First-principles data

Formula & Space group & System & Theory & Remark & Result & lab value \\
\hline
Ba$_2$AuIn$_3$ & #8 & under 2 GPa & PET-OMat-S (machine-learned potential) & without LO-TO splitting & ω$_{max}$(Γ) 141 1/cm & - \\
Cs$_2$NaTaTe$_4$ & #121 & - & r2SCAN & - & cell volume per atom 42.4 Å³ per atom & - \\
LaThN2I & P21/m & - & HSE06 & - & smallest first-neighbour distance of lanthanum 2.392 Å; longest center-to-vertex distance in the La coordination polyhedron 2.500 Å & - \\
Pt$_2$S$_2$SeTe & #6 & - & HSE06+D3(BJ) & without LO-TO splitting & ω$_{max}$(Γ) 330 1/cm & - \\
MnBeZn$_2$O$_4$ & #121 & -1.6% [110] uniaxial strain & CAM-B3LYP & - & maximum atom-resolved spin moment 4.245 μ_B; E$_{strain}$ 1.450 meV/atom; stress along the uniaxial loading direction (positive for tension) -2.722 GPa & - \\
Pd$_3$Cu & #47 & - & r2SCAN & - & calculated density 11.21 g cm⁻³; mean distance to the closest neighbouring atom 2.664 Å; unit-cell edge length a 2.733 Å; cell length b 3.827 Å; lattice parameter c 5.420 Å; mean distance between the palladium site and the 12 closest atoms 2.721 Å & - \\
ε1-Cu$_3$Ge & - & +1.5% (001) biaxial strain, out-of-plane dimension fixed & PBEsol & - & lowest ω$_{opt}$(Γ) (< 0 if imaginary) 100.1 1/cm & - \\
Sr$_2$Cr$_3$As$_2$O$_2$ & #119 & biaxially strained by -1% in the (001) plane & r2SCAN & - & cell volume per atom 16.8 Å³ per atom & - \\
Sr$_2$PdCuN & #123 & - & PBEsol & - & cell volume per atom 20.1 Å³ per atom & - \\
In$_2$Al$_2$As$_3$Bi & #160 & - & PET-MAD-S 1.6 (machine-learned potential) & - & formation energy -0.34 eV/atom & - \\
Au$_3$ZnAl$_2$ & #123 & - & LDA & - & formation energy -0.31 eV/atom & - \\
V$_5$MoNi$_2$ & #115 & - & PET-OMat-S (machine-learned potential) & - & bulk modulus 196 GPa & - \\
Ba$_2$TeH$_2$ & #164 & under 8 GPa & BLYP & without LO-TO splitting & ω$_{max}$(Γ) 864 1/cm & - \\
CaAg2Zn2 & I4/mmm & - & SevenNet-l3i5 (machine-learned potential) & - & formation energy -0.25 eV/atom & - \\
Y$_2$Ge$_2$O$_7$ & #12 & +2% (001) biaxial strain, out-of-plane dimension fixed & DD-RSH-CAM & - & computed VBM–CBM gap 7.70 eV & - \\
AgLa$_2$Y & #99 & - & LDA & - & cell volume per atom 27.4 Å³ per atom & - \\
VNb$_2$W$_3$ & #123 & - & MACE-MPA-0 (machine-learned potential) & - & lowest ω$_{opt}$(Γ) (< 0 if imaginary) 74.59 1/cm & - \\
V$_2$CSn MAX phase & - & - & HISS & without LO-TO splitting & ω$_{max}$(Γ) 694 1/cm & - \\
Cu$_3$TaS$_3$Te & #160 & under +1.12% shear between [0001] and [1-100] & HSE06 & - & computed smallest direct gap 3.103 eV; E$_{strain}$ 0.259 meV/atom; shear stress 0.323 GPa & - \\
VTiB$_2$ & #38 & under 10 GPa & HSE06 & - & lowest ω$_{opt}$(Γ) (< 0 if imaginary) 329.6 1/cm & - \\
PdSb$_2$ & #58 & +2.4% [010] uniaxial strain & PBEsol & - & cell volume per atom 23.6 Å³ per atom & unstrained PdSb2 (Pa-3): volume 22.51 Å³/atom (diffraction) \\
Sc$_2$InAlN$_4$ & #156 & - & DSH & - & computed smallest direct gap 3.031 eV & - \\
CuAgHgSnS$_4$ & #82 & - & HSE06 & - & cell volume per atom 23.2 Å³ per atom & - \\
Al$_4$As$_2$PSb & #82 & - & PBEsol & doubtful & mean electronic dielectric constant ε$_∞$ 10.00; direction-averaged n(0) 3.163 & - \\